First-principles data

Rb2LaYTe4 [P2/m]
functional: DFT-LDA
hole effective mass (harmonic mean over directions): 0.379 m₀

Mg6HgS6Se [R3m]
functional: GGA-PBEsol
C13: 38.94 GPa
C33: 90.25 GPa
C44: 15.08 GPa
Poisson's ratio (Voigt–Reuss–Hill average): 0.362
vL (polycrystal): 5.035 km/s
vt (polycrystal): 2.343 km/s

calcium zirconium hexafluoride [R-3]
functional: r²SCAN
remark: without LO-TO splitting
highest-frequency Γ mode without LO–TO splitting: 628 cm⁻¹
measured: CaZrF6 (Fm-3m): highest zone-centre phonon = 637 cm⁻¹ (powder, 295 K, micro-Raman)

YGa2AlN4 [I-4]
functional: GGA-PBEsol
hole effective mass (harmonic mean over directions): 1.741 m₀
Voigt–Reuss–Hill shear modulus: 58.16 GPa
Young's modulus (Voigt–Reuss–Hill average): 156.0 GPa
C11: 224.9 GPa
C12: 132.8 GPa

MgAl2Se4 [I-42m]
functional: GGA-PBEsol
remark: doubtful
hole effective mass (harmonic mean over directions): 0.877 m₀

CsRbK2O4 [C2]
functional: r²SCAN
ω_max(Γ) of the simulation cell: 829.0 cm⁻¹
excess enthalpy over a mechanical mixture of C2/c CsKO2 and C2/c RbKO2: 2.138 meV/atom

ScAuS2 [P3m1]
functional: r²SCANh
theoretical min. direct gap: 2.224 eV

Rb3AuBr2 [Immm]
functional: r²SCAN
mean clamped-ion dielectric constant: 2.765
long-wavelength index of refraction (isotropic average): 1.663

Pt4Cu [I4/m]
functional: GGA-PBEsol
C33: 320.6 GPa
C44: 97.90 GPa
Poisson's ratio (Voigt–Reuss–Hill average): 0.375
vL (polycrystal): 4.299 km/s
vt (polycrystal): 1.920 km/s
elastic Debye temperature θD: 265.2 K

Cd3ZnO4 [P-43m], (110) plane strained biaxially by -1%
functional: GGA-PBEsol
V/N: 14.8 A^3/atom

MgCdAl4O8 [F-43m]
functional: r²SCAN
remark: doubtful
lattice thermal conductivity at room temperature, averaged over x, y and z: 12.13 W/m-K
κl,avg (300 K, no isotope scattering): 12.32 W/m-K

ScSeF [C2/m], +2.25% biaxial strain in the (001) plane, other dimensions held
functional: MACE-MPA-0+D3(BJ) (machine-learned potential)
E_strained − E_unstrained: 9.985 meV/atom
average in-plane normal stress (+ tensile, − compressive): 3.711 GPa

Hf5Ag [P4/mmm]
functional: GGA-PBEsol
density of states N(E) averaged over approximately EF ± 0.2 eV: 1.031 states/eV per atom
Voigt–Reuss–Hill shear modulus: 53.18 GPa
Young's modulus (Voigt–Reuss–Hill average): 138.0 GPa
C11: 194.5 GPa
C12: 53.74 GPa
C13: 93.51 GPa

NbTi3Ge2 [I4mm]
functional: GGA-PBEsol
V/N: 15.9 A^3/atom

Zn4SeSPo2 [I-4]
functional: HSE
theoretical min. direct gap: 1.240 eV
hole effective mass (harmonic mean over directions): 0.214 m₀

KLa2NbO6 [C2/m]
functional: GGA-PBEsol
theoretical E_gap: 3.79 eV